Computed values

hexagonal-diamond Ge (P63/mmc), +3% uniaxial strain along [1-100] / DFT (r2SCAN) / volume 23.2 Å³ per atom; vs measured: unstrained Ge (Fd-3m): volume 22.64 Å³/atom (298 K, diffraction)
MgRu2Ge2 (#139) / HISS / volume 16.6 Å³ per atom
CoTeI (#59), 2 GPa / rVV10 / volume 25.4 Å³ per atom
BeSe (P-3m1) / SCAN+rVV10 / volume 18.5 Å³ per atom
SrOs2O6 (P-31m) / LDA+U / volume 13.4 Å³ per atom
HfSi5C6 (#146), -1.5% (0001) biaxial strain / CHGNet 0.3.0 (machine-learned potential) / volume 10.9 Å³ per atom
Cs2AlBr5 (P4/mmm) / PET-MAD-S 1.6 (machine-learned potential) / volume 39.0 Å³ per atom
Pd3AuSn2 (P-3m1) / PET-OMat-S (machine-learned potential) / volume 17.8 Å³ per atom
BeZnSnSiAs4 (#82) / PET-MAD-S 1.6+D3(BJ) (machine-learned potential) / volume 21.6 Å³ per atom
Fr5CuO2S (#123) / r2SCAN+D3(BJ)-ATM / volume 37.4 Å³ per atom
Ir2Al2Ge (#164) / HISS / volume 15.3 Å³ per atom
Ba2AuAs (Fm-3m) / r2SCAN+SOC / volume 31.7 Å³ per atom
MnAs4 (P-1) / r2SCAN+rVV10 / volume 17.9 Å³ per atom
Ga (gallium) (#63) / rev-vdW-DF2 / volume 19.4 Å³ per atom; vs measured: volume 18.68 Å³/atom (257 K, diffraction)
TiMoCu2Ge4 (#99) / DFT (r2SCAN) / volume 14.6 Å³ per atom
IrRu3 (#194) / DFT (r2SCAN) / volume 13.7 Å³ per atom
Hg4Se2STe (Amm2) / hybrid DFT (HSE06) / volume 30.0 Å³ per atom
KRbAuBr3I (Pm) / SOGGA11 / volume 51.2 Å³ per atom
MgGaAlSeSTe2 (#1) / SevenNet-0 (machine-learned potential) / volume 28.5 Å³ per atom
Co3InN (#221) / DFT (PBEsol) / volume 10.9 Å³ per atom
NaICl2 (C2/c) / DFT (PBEsol) / volume 30.0 Å³ per atom
HfSi3C4 (#38) / DFT (PBEsol) / volume 11.7 Å³ per atom
AgAl5 (C2/m) / EAM (force field) / volume 16.7 Å³ per atom
MgPtPd2 (P4/mmm), +2% biaxial strain in the (001) plane / hybrid DFT (HSE06) / volume 15.4 Å³ per atom